Computed values

compound	space group	method	result	measured
MgZr₃N₄	I4/mmm	r2SCAN meta-GGA	degree of elongation of the equilibrium particle shape 1; equilibrium crystal shape (ECS) flatness 1.03; Wulff-averaged surface energy 1.55 J/m^2; formation energy at a particle size of 5 nm -1.642 eV per atom; particle sphericity from the Wulff construction 0.81	-
LuBi₃O₆	I4̄2m	r2SCAN meta-GGA	volume per atom 17 Å^3/atom	-
Zr₁₀C₉ (201)	C2/c	r2SCAN meta-GGA	electron work function 3.6 eV	-
Al₂GeS₄	P3̄m1	r2SCAN+D4	E_form -0.9 eV per atom	-
Ta₃SnC₂	P6₃/mmc	r2SCAN meta-GGA	modulus of elasticity in shear 101 GPa; Young's modulus E 264 GPa	-
LuV₃₁C₃₁H	C2/m	r2SCAN meta-GGA	theoretical density 6.10 g/cm^3; decomposition energy (negative if stable) 87 meV atom⁻¹; cohesive energy 6.58 eV per atom; DOS at EF 0.51 per eV per atom	-
copper(II) nitrate	I4₁/a	r2SCAN+U+rVV10	volume per atom 15 Å^3/atom	Cu(NO3)2 (Pmn21): volume = 12.92 Å³/atom (diffraction)
α-copper(II) orthovanadate (11̄0)	P1̄	r2SCAN+U+rVV10	γ_surf 0.8 J/m^2	-